1. ScPO4 (scandium phosphate) in I-4, biaxially strained by +2.4% in the (001) plane: PET-OMAD-S (machine-learned potential) volume 21.9 Å^3/atom [lab value: unstrained ScPO4 (I41/amd): volume = 10.50 Å³/atom (diffraction)]
2. hexagonal GeSb2Te4 in R-3m: LDA lowest zone-center optical phonon frequency (negative if imaginary) 40.48 1/cm
3. SnTiBa2O6 in P4/mmm, +4.5% uniaxial strain parallel to [110]: LAK (remark: doubtful) effective mass of electrons 0.82 m_0
4. PtHfS4 in P2/m, +1% uniaxial strain parallel to [100]: MACE-MPA-0+D3(BJ) (machine-learned potential) strain-induced change in total energy 0.325 meV atom⁻¹, uniaxial tensile stress (negative in compression) 0.515 GPa